Computed values

## O₅V₂ [P4₂/mbc, no. 135]
r2SCAN+U results
computed electronic band gap: 1.8 eV
measured: O5V2 (orthorhombic Pmmn): optical gap 2.08 eV (powder, 300 K, UV-vis diffuse reflectance)

## ordered Cd₂Sn₀.₂₅Si₀.₇₅O₄ [C222, no. 21]
HSE results
computed electronic band gap E_g with SOC included: 2.72 eV
ρ_calc: 6.14 g/cm3
E_hull (compound itself excluded from the hull): 60 meV/atom

## LiPtZn₂ [Fm3̄m, no. 225]
r2SCAN+rVV10 results
rigidity modulus: 34 GPa
elastic modulus (E): 94 GPa

## L10 HgPt
r²SCAN results
rigidity modulus: 36 GPa
elastic modulus (E): 102 GPa

## BiCa₃I₃ [I4₁32, no. 214], interstitial hydrogen
r2SCAN+rVV10, against HSE06's band edges results
E_C − E_D: 1.23 eV
E_A − E_V: 0.92 eV
depth of the defect's deepest level from the nearer band edge: 0.92 eV

## Hf3Ge [P42/n], (101) surface
r²SCAN results
specific surface energy: 2.0 J m⁻²

## Hf₃Te₂ [I4/mmm, no. 139]
r²SCAN results
compression modulus: 42 GPa

## Cr₃S₁₆Ta₉ [P3̄m1, no. 164]
r²SCAN results
remark: the magnetic order is undecided
largest atom-resolved magnetic moment: 3.39 μB
magnetization: 0.06 T
magnitude of the spin polarisation P at the Fermi energy: 11 %

## Ni3ZnN [Pm-3m], (100) surface, sites: 1
RPA, on RPBE's structures results
ΔE_ads of CO at the RPA level: -1.74 eV

## Ag₃S₄Sb [C2, no. 5], (110) surface plane
r2SCAN+rVV10 results
specific surface energy: 0.4 J m⁻²

## Li2BiNbO6 [R3], (10-14) surface
r²SCAN results
remark: may be polar
specific surface energy: 1.0 J m⁻²

## RbCu3S2 [P-3m1]
r²SCAN results
magnetic moment: 0.0 μ_B/atom

## ordered Ta₀.₅Nb₀.₅N [P6̄m2, no. 187], (202̄3) surface plane
r²SCAN results
specific surface energy: 2.7 J m⁻²

## Ba2SrB3O3N3 [Cc]
HSE results
E_form: -2.0 eV atom⁻¹

## AsBeIZn [P2₁/m, no. 11]
r2SCAN+rVV10 results
cell volume per atom: 23 Å3/atom

## CuIn₂PSe₂ [I4̄m2, no. 119]
r2SCAN+rVV10 results
computed minimum direct energy gap: 0.12 eV

## YNi3Al4O12 [Im-3]
HSE results
computed electronic band gap: 3.2 eV

## Cs₃PtRbTe [Pmc2₁, no. 26], (111) surface plane
r2SCAN+rVV10 results
specific surface energy: 0.3 J m⁻²

## Ag₃AlBeO₁₂Si₄ [Cc, no. 9]
HSE results
computed minimum direct energy gap: 3.50 eV
computed electronic band gap E_g with SOC included: 3.48 eV
ρ_calc: 3.04 g/cm3
E_hull (compound itself excluded from the hull): 62 meV/atom

## bayerite Al(OH)3 [P21/c]
r2SCAN+D4 results
cell volume per atom: 7 Å3/atom

## GaLaO₆SrTi [R3, no. 146]
r²SCAN results
cell volume per atom: 12 Å3/atom

## MnNi₄Th [F4̄3m, no. 216]
r²SCAN results
magnetic moment: 0.9 μ_B/atom

## Ga₈HfPt₈Ta₇ [F4̄3m, no. 216]
r²SCAN results
computed electronic band gap: 0.0 eV

## ordered RbIrPtGe₀.₅Si₀.₅As [C2, no. 5]
GGA-PBEsol results
magnetic moment: 0.0 μ_B/atom

## BiInO₈Sn₂ [Immm, no. 71]
r²SCAN results
compression modulus: 180 GPa

## Cs4Cd6S9 [P1]
r2SCANh results
E_form: -1.0 eV atom⁻¹

## Al₆Ga₁₁Ni₁₈Zn [Pm, no. 6]
r²SCAN results
magnetic moment: 0.0 μ_B/atom

## Al₉La₂ [Cmcm, no. 63]
r²SCAN results
ρ_calc: 3.78 g/cm3
E_hull (compound itself excluded from the hull): 25 meV/atom
cohesion energy: 3.98 eV atom⁻¹
DOS at E_F: 0.53 per eV per atom

## low-temperature Ir₂LaSi₂
r²SCAN results
magnetic moment: 0.0 μ_B/atom

## AlNaTe₂ [Fdd2, no. 43]
HSE results
computed minimum direct energy gap: 3.02 eV
computed electronic band gap E_g with SOC included: 2.77 eV

## As₅C₆Hf₁₀ [P6₃/mmc, no. 194]
r²SCAN results
E_form: -1.0 eV atom⁻¹

## PrNiSiN [P4/nmm]
r²SCAN results
particle elongation (Gibbs–Wulff construction): 1
particle flatness (Wulff model): 1.2
surface area fraction of the dominant form on the equilibrium crystal shape: 51 %
Wulff-shape surface energy Σγ_hkl A_hkl/ΣA_hkl: 1.41 J m⁻²
energy of formation of a 5 nm nanocrystal: -0.981 eV atom⁻¹
Wulff shape sphericity Ψ: 0.91